Crystal & Symmetry & Case & expt. & Theory & Result \\
\hline
SnCd₂S₃ & Immm, no. 71 & - & - & r2SCAN & density 5.609 g/cm³; mean distance to the nearest neighbour 2.727 Å; lattice constant a 3.927 Å; lattice constant b 5.652 Å; lattice constant c 11.73 Å; mean distance from the Cd site to its 6 nearest neighbours 2.763 Å \\
FeLaO₃ & Imma, no. 74 & (001) plane strained biaxially by -0.8% & unstrained FeLaO3 (orthorhombic perovskite, Pnma): saturation moment per atom 0.0088 μB (single crystal, in a saturating field, weak ferromagnetic moment of canted antiferromagnet, bulk) & r2SCAN & net moment 0.98 μB per atom \\
HfZrAl4 & F-43m & - & - & PBEsol & reflectance at 589 nm 59.31 %; refractive index at 589 nm 3.964; extinction coefficient at 589 nm 3.785; refractive index at 193 nm 1.308; extinction coefficient at 193 nm 2.671 \\
Pb₂ZnRh₄Fe & P4/mmm, no. 123 & - & - & HSE06 & density of states within about 0.2 eV of the Fermi level 0.252 states/eV per atom; spin polarisation near the Fermi level -19.48 %; largest spin moment on one atom 3.517 μB \\
Al₂PtRh₂IrMn₂ & P4̄m2, no. 115 & - & - & HSE06 & volume 13.9 Å³ per atom \\
Mg3PdAu5Zn3 & Imm2 & - & - & PBEsol & volume 15.9 Å³ per atom \\
Pt₅Cr & P4/mmm, no. 123 & (001) plane strained biaxially by -0.5% & - & PBEsol & energy relative to the unstrained cell 0.847 meV/atom; mean in-plane stress, positive in tension -2.118 GPa \\
ordered Pt₅Al₀.₅Ga₀.₅As & I4/mmm, no. 139 & - & - & BEEF-vdW & density of states within about 0.4 eV of the Fermi level 0.245 states/eV per atom \\
Mo2Al3 & I4/mmm & on the lattice of Fe2Al3 & - & PBEsol & calculated band gap 0.00 eV \\
β-InSe & - & +2% (0001) biaxial strain, out-of-plane dimension fixed & - & r2SCAN+D3(BJ) & lowest optical phonon at the zone centre (negative if imaginary) 14.87 cm⁻¹ \\
Pd2PtCd2O8 & C2/m & - & - & r2SCAN & hole mass (harmonic mean over directions) 3.188 m_e \\
K2Li2HfSe4 & C2/m & - & - & PBEsol & energy of formation -1.31 eV per atom \\
Bi₂InCu₂ & P2₁/m, no. 11 & - & - & PBEsol & mean distance from the Cu site to its first shell of neighbours 2.823 Å \\
C₃H₁₂GaN & R3m, no. 160 & - & a = 9.297, c = 6.665 Å (150 K, diffraction) & HSE06+D3 & lattice constant a 9.128 Å; lattice constant c 6.603 Å; density 1.379 g/cm³; mean distance to the nearest neighbour 1.225 Å \\
RhLa₂CaO₆ & R3̄, no. 148 & (0001) plane strained biaxially by -0.75% & - & PBEsol & volume 13.2 Å³ per atom \\
Al₃Ir₂Mn & P4/mmm, no. 123 & (110) plane strained biaxially by -3.6% & - & PBEsol & lattice constant a 2.933 Å; lattice constant c 8.647 Å; density 11.63 g/cm³; mean distance to the nearest neighbour 2.457 Å; shortest distance from Al to its first shell of neighbours 2.422 Å; longest distance from Al to its first shell of neighbours 2.972 Å \\